r²SCAN0 predicts that hexagonal AuEuSb in P63/mmc has a heat of formation of -1.08 eV atom⁻¹.

PBE+U predicts that rhombohedral CrBr3 in R-3 has a heat of formation of -0.87 eV atom⁻¹. Experiment gives CrBr3 (R-3) a formation enthalpy of -432.6 kJ/mol (298.15 K).

PBE+D3 gives C-type Lu2O3 a heat of formation of -3.60 eV atom⁻¹. When it is measured, the formation enthalpy is -448.9 kcal/mol, or -3.893 eV/atom (body-centred cubic, 298.15 K).

LAK predicts that monoclinic InKS2 in C2/c has a heat of formation of -1.24 eV atom⁻¹.

r²SCANh predicts that AgI in F-43m has a heat of formation of -0.37 eV atom⁻¹. Experimentally, AgI (F-43m) has a formation enthalpy of -14.91 kcal/mol, or -0.3233 eV/atom (zinc blende (γ)).

vdW-DF2 predicts that monoclinic NiNaO2 has a heat of formation of -1.44 eV atom⁻¹.

r²SCAN+U, corrected for spin-orbit coupling gives Ba3NiTa2O9 in P-3m1 a heat of formation of -3.14 eV atom⁻¹.

vdW-DF3-opt2 predicts that rocksalt BaTe has a heat of formation of -1.84 eV atom⁻¹. In experiments on it, the formation enthalpy is -269.6 kJ/mol, or -1.397 eV/atom.

PBE+U predicts that YCrO4 in I41/amd has a heat of formation of -2.78 eV atom⁻¹.

PBE0 gives tetragonal PdSe in P42/mbc a heat of formation of -0.52 eV atom⁻¹.

RPBE gives alpha-GaTe (remark: it relaxed far from the starting structure) a heat of formation of -0.42 eV atom⁻¹. Experiment gives GaTe (C2/m) a formation enthalpy of -78 kJ/mol, or -0.40421 eV/atom (298 K, calorimetry).

optB86b-vdW gives pyrite-type SiP2 a heat of formation of -0.16 eV atom⁻¹.

optB88-vdW gives HoCoO3 in Pnma a heat of formation of -2.62 eV atom⁻¹.

r²SCAN+D3 gives double perovskite WMgBa2O6 a heat of formation of -3.06 eV atom⁻¹.

revTPSS predicts that rhombohedral MnPSe3 in R-3 (remark: it relaxed far from the starting structure) has a heat of formation of -0.30 eV atom⁻¹.

SCAN gives α-GaAgO2 in R-3m a heat of formation of -1.40 eV atom⁻¹.

PBE+U predicts that BaV2O6·H2O in P212121 has a heat of formation of -2.35 eV atom⁻¹.

r²SCAN+rVV10, corrected for spin-orbit coupling predicts that MnP-type PtGe in Pnma has a heat of formation of -0.44 eV atom⁻¹. Experiment gives it a formation enthalpy of -91 kJ/mol (by direct synthesis calorimetry).

LAK predicts that monoclinic Mo3Bi2O12 in P21/c (remark: it relaxed far from the starting structure) has a heat of formation of -2.00 eV atom⁻¹.

SCAN predicts that zincblende CdTe in F-43m has a heat of formation of -0.49 eV atom⁻¹. Measurements on CdTe (F-43m) find a formation enthalpy of -24.33 kcal/mol (ZnS type, 298 K).

GGA-PBE predicts that KTiO(AsO4) in Pna21 has a heat of formation of -2.14 eV atom⁻¹.

r²SCAN+rVV10 predicts that pyrite-type PtSb2 in Pa-3 has a heat of formation of -0.53 eV atom⁻¹. In experiments on it, the formation enthalpy is -161 kJ/mol (at 298 K, by direct synthesis calorimetry).

GGA-PBE predicts that rocksalt NiO has a heat of formation of -0.62 eV atom⁻¹. Experimentally, NiO (Fm-3m) has a formation enthalpy of -240 kJ/mol, or -1.24 eV/atom (rock salt).

HSE06+D3 predicts that Ba2GdInTe5 in Cmc21 has a heat of formation of -1.55 eV atom⁻¹.

GGA-PBE predicts that α-MoNa2O4 has a heat of formation of -2.08 eV atom⁻¹. In experiments on it, the formation enthalpy is -1467.7 kJ/mol.

r²SCAN0 predicts that tetragonal MoVO5 in P4/n has a heat of formation of -2.37 eV atom⁻¹.

GGA-PBEsol predicts that monoclinic Ga2MgS4 in C2/c has a heat of formation of -0.93 eV atom⁻¹.

optB86b-vdW gives alpha-GeTe a heat of formation of -0.10 eV atom⁻¹. In experiments on it, the formation enthalpy is -49.5 kJ/mol (powder, 298 K).

HSE06, corrected for spin-orbit coupling predicts that rocksalt LiI has a heat of formation of -1.31 eV atom⁻¹. When LiI (Fm-3m) is measured, the formation enthalpy is -271 kJ/mol (cubic).

DFT-LDA gives cubic ScN a heat of formation of -2.30 eV atom⁻¹. When it is measured, the formation enthalpy is -75 kcal/mol, or -1.63 eV/atom (298 K).

HSE06+D3 predicts that InAgCs2Cl6 double perovskite has a heat of formation of -1.66 eV atom⁻¹.

rev-vdW-DF2 gives tetragonal In3Ru in P42/mnm a heat of formation of -0.12 eV atom⁻¹.